compound	symmetry	case	method	remark	result	experimental value
rhombohedral NiFeRb₂F₆	R3m	-	DFT (r2SCAN)	-	total magnetic moment per atom 0.20 μB per atom	-
YNbO4	P21	-3% biaxial strain in the (001) plane, other dimensions held	DFT-PBEsol	-	computed band gap Eg 2.51 eV	unstrained YNbO4 (monoclinic fergusonite, C2/c): band gap 4.55 eV (powder, UV-vis diffuse reflectance)
orthorhombic BaRbI₃	Pnma	at the lattice parameters of RbPbI₃	DFT-PBEsol	doubtful	hole effective mass mh* harmonically averaged over directions 1.132 m_0	-
B2 MnPd	Pm-3m	-	TPSS	not the ground state	total magnetic moment per atom 2.25 μB per atom	-